optPBE-vdW run on Hf5ZnSb3 [P63/mcm, No. 193], neutral Hf-site vacancy (7-fold site), 36-atom cell, chemical potentials of the pure elements (remark: doubtful: it includes the strain energy of another functional's geometry) finished: formation enthalpy = 1.04 eV
HSE12+SOC run on SrTiN2 [P4/nmm, No. 129], (100) face, film 5.8 angstroms in thickness finished: theoretical band gap = 2.68 eV [measured: bulk SrTiN2 (P4/nmm): band gap = 1.63 eV (polycrystal, optical absorption edge)]
TPSS run on Ti5Ge3 [P63/mcm, No. 193], Si incorporated on the Ge sublattice, 1 of 12 replaced finished: density of states N(E) averaged over approximately E_F ± 0.4 eV = 0.737 states/eV per atom
optB88-vdW run on CdHg6ZnSe8 [P-42m, No. 111], neutral Hg on the Se site (next to 3 Hg and 1 Zn), 32-atom supercell finished: theoretical energy gap between occupied and unoccupied states = 0.121 eV
DFT (r2SCAN) run on Al3BP2As2 [Pmm2, No. 25], neutral P on the B site, 72-atom cell, chemical potentials of the pure elements (remark: doubtful) finished: formation enthalpy = 0.29 eV
HISS run on BaMgGa3, (100) surface slab, ~14 Å thick, outermost Ga replaced by Al finished: theoretical band gap = 0.00 eV
r2SCAN0 run on Hf3ZrS4Se4 [P2/m, No. 10], Te incorporated on the Se sublattice (next to 3 Hf), 1 of 8 replaced finished: theoretical widest gap in the density of states around E_F = 1.768 eV, theoretical energy gap between occupied and unoccupied states = 1.768 eV
hybrid DFT (HSE06) run on ThNCl [P4/nmm] finished: a-axis lattice constant = 4.079 Å, c lattice constant = 6.985 Å, calculated density = 8.045 g/cm³, mean nearest-neighbour distance = 2.626 Å, shortest interatomic distance = 2.338 Å [measured: a = 4.097, c = 6.895 Å]
DD-r2SCANH run on Sr3BSbO3 [P63/mmc], P substituting for Sb, 1 in 6 finished: theoretical widest gap in the density of states around E_F = 3.605 eV, theoretical energy gap between occupied and unoccupied states = 3.605 eV
HSE06+D3 run on YInI6 [C2], sheet, 1 layer finished: theoretical minimum direct band gap = 2.772 eV
DFT-PBEsol run on InGa3P2As2 [Amm2], neutral P vacancy (next to 4 Ga), 32-atom cell, from the pure elements finished: formation enthalpy = 3.35 eV
r2SCAN+rVV10 run on LiMnF4 [P21/c], (010) surface, 4.6 Å film finished: maximum site-projected spin moment = 3.354 μ_B